First-principles data

BEEF-vdW predicts that TiWRu3Co2Ni (space group I2_12_12_1, No. 24) (at a pressure of 8 GPa) has a volume of 12.7 Å³ per atom.

PBEsol gives Sb2GeTe4 (space group I-4m2, No. 119) a volume of 30.5 Å³ per atom.

r2SCAN gives Ni4Sn3Sb (space group C2/c, No. 15) a volume of 17.0 Å³ per atom.

PET-MAD-S 1.6 (machine-learned potential) predicts that copper silver selenide (space group P6_3/mmc, No. 194) has a volume of 18.2 Å³ per atom. Experiment gives AgCuSe (Pmmn) a volume of 17.57 Å³/atom (diffraction).